First-principles data

Q: What does r²SCAN+SOC give for hexagonal SnIn₂Au [#187] (remark: doubtful: it includes the strain energy of another functional's geometry)?
A: The formation energy from the elements is 0.0 eV atom⁻¹.

Task: estimate the DFT (LDA) result for W3Ni [Pm-3m].
Answer: density of states within about 0.2 eV of the Fermi energy 0.746 states/eV per atom, ⟨v_F⟩ 5.679 10⁵ m/s, G_Hill 92.58 GPa, isotropic Young's modulus in the Voigt–Reuss–Hill (VRH) scheme 252.5 GPa, C11 358.2 GPa and C12 283.5 GPa

Measurements on BN (phase not stated) find a band gap of 6.4 eV (300 K, indirect).
Task: estimate the DFT-PBE result for w-boron nitride [#186].
Answer: calculated band gap 5.3 eV

Q: What does DFT-PBEsol give for tetragonal ordered Ga₀.₅Al₀.₅Sb [#115]?
A: The CBM effective mass is 0.11 m0.

Q: What does DFT-PBEsol give for hexagonal rhenium diboride (under uniaxial strain of +1% in the [0001] direction, other dimensions fixed)?
A: The intrinsic resistivity at 300 K is 6 μΩ cm.

When Ga3Ni2 (P-3m1) is measured, the volume is 13.89 Å³/atom (diffraction).
Q: What does DFT-PBEsol give for trigonal Ga₃Ni₂ [#164]?
A: The V/N is 13 Å^3/atom.

Task: estimate the RPBE result for tetragonal Al₄CuRu [#97].
Answer: density of states within about 0.2 eV of the Fermi energy 0.493 states/eV per atom

Q: What does r²SCAN0 give for tetragonal PbTiO₃ (lead titanate) [#99] (+0.75% (001) biaxial strain)?
A: The calculated band gap is 3.9 eV.

In experiments on LuH2 (Fm-3m), the volume is 10.62 Å³/atom (diffraction).
Q: What does PET-MAD-S 1.6 (machine-learned potential) give for fluorite-type lutetium dihydride?
A: The V/N is 10 Å^3/atom.

Task: estimate the WC result for trigonal AlGaBAs₃ [#156] (+2% (112̄0) biaxial strain).
Answer: energy difference ΔE with respect to the unstrained lattice 8.764 meV/atom and average in-plane stress (tensile positive) 3.494 GPa

Measurements on La2O2S (P-3m1) find a volume of 19.70 Å³/atom (diffraction).
Task: estimate the DFT-PBEsol result for hexagonal lanthanum oxysulfide [#164].
Answer: V/N 19 Å^3/atom

Q: What does DFT-PBE give for hexagonal SnSrGe [#187] (remark: without LO-TO splitting)?
A: The top zone-centre optical mode is 162 cm⁻¹.

Task: estimate the PET-MAD-S 1.6 (machine-learned potential) result for CsSnAs [P63mc].
Answer: wavenumber of the lowest-lying optical phonon at the Brillouin zone centre (negative if imaginary) 33.96 cm⁻¹

In the lab, Sn (Fd-3m) at ambient pressure shows a volume of 34.19 Å³/atom (diffraction).
Task: estimate the PBE+D3(BJ) result for α-tin (at p = 1 GPa).
Answer: V/N 35 Å^3/atom

Q: What does DFT (LDA) give for GaAl2P2Sb [P3m1] (+1% uniaxial strain along [0001]) (remark: doubtful: the gap is so narrow that the bands may be crossed or inverted)?
A: The calculated band gap is 0.1 eV.

Experiment gives unstrained Mg2Si (Fm-3m) a highest zone-centre phonon of 266.9 cm⁻¹ (300 K, infrared-active TO mode).
Task: estimate the SevenNet-l3i5 (machine-learned potential) result for Mg2Si [Fm-3m] (-1.5% biaxial strain in the (001) plane) (remark: without LO-TO splitting).
Answer: top zone-centre optical mode 209 cm⁻¹

Task: estimate the PET-OMAD-S (machine-learned potential) result for half-Heusler yttrium platinum bismuthide.
Answer: V/N 24 Å^3/atom

Experimentally, Cs2NaBiCl6 (Fm-3m) has a highest zone-centre phonon of 286 cm⁻¹ (film, Raman).
Q: What does DFT-PBEsol give for elpasolite cesium sodium bismuth chloride (remark: without LO-TO splitting)?
A: The top zone-centre optical mode is 276 cm⁻¹.

Task: estimate the DFT-PBEsol result for rhombohedral BeCdSSe [#160].
Answer: wavenumber of the lowest-lying optical phonon at the Brillouin zone centre (negative if imaginary) 64.13 cm⁻¹

Q: What does DFT (LDA) give for cubic lithium sulfide?
A: The G_Hill is 36.34 GPa, the isotropic Young's modulus in the Voigt–Reuss–Hill (VRH) scheme is 86.37 GPa, the C11 is 92.39 GPa, the C12 is 23.08 GPa, the C44 is 37.51 GPa and the Poisson's ratio (Hill) is 0.188.

Q: What does DFT-PBE give for tetragonal AgMo [#129] (constrained to the ZrAg lattice)?
A: The density of states within about 0.2 eV of the Fermi energy is 0.960 states/eV per atom and the ⟨v_F⟩ is 3.609 10⁵ m/s.

Q: What does DFT-PBE give for rhombohedral TiMgSe₃ [#148] (remark: without LO-TO splitting)?
A: The top zone-centre optical mode is 289 cm⁻¹.

Task: estimate the WC result for cubic Nb₃Sb [#223] (remark: doubtful).
Answer: density of states within about 0.2 eV of the Fermi energy 0.472 states/eV per atom

Experimentally, unstrained C (phase not stated) has a band gap of 5.3 eV.
Task: estimate the hybrid DFT (HSE06) result for C [R-3m] (-3% biaxial strain in the (0001) plane).
Answer: calculated band gap 0.0 eV